Computed values

We ran LDA on hexagonal WSi2 (P6222) (remark: without LO-TO splitting) and found that its ω$_{max}$(Γ) is 426 1/cm. Experiment gives WSi2 (I4/mmm) a highest zone-centre phonon of 450 cm⁻¹ (film, Raman scattering).
When HfScZnGa (F$\bar{4}$3m) is calculated with PET-OMAD-S (machine-learned potential), the formation energy per atom is -0.4 eV atom⁻¹.
We ran r²SCAN+D3(BJ) on Ti$_{3}$SSe$_{3}$Te$_{2}$ (P3m1) and found that its formation energy per atom is -1.2 eV atom⁻¹.
When MgLa2Y (P4mm) (+0.8% biaxial strain in the (001) plane) is calculated with HSE06, the lowest zone-center optical phonon frequency (negative if imaginary) is 64.25 1/cm.
When BaIn$_{2}$Sb (P4mm) is calculated with PBEsol, the K$_{0}$ is 33 GPa.
We ran LDA on ZnRuGa (Cmcm) and found that its density of states N(E) averaged over approximately E$_{F}$ ± 0.2 eV is 0.465 states/eV per atom.
We ran PBEsol on CsMg$_{4}$As$_{3}$ (P4/mmm) and found that its θ$_{D}$ from elastic constants is 256.1 K.
When HfZrSnS$_{6}$ (Cm) ((001) plane strained biaxially by +1%) is calculated with r²SCAN+D3(BJ), the volume is 23 Å³ per atom.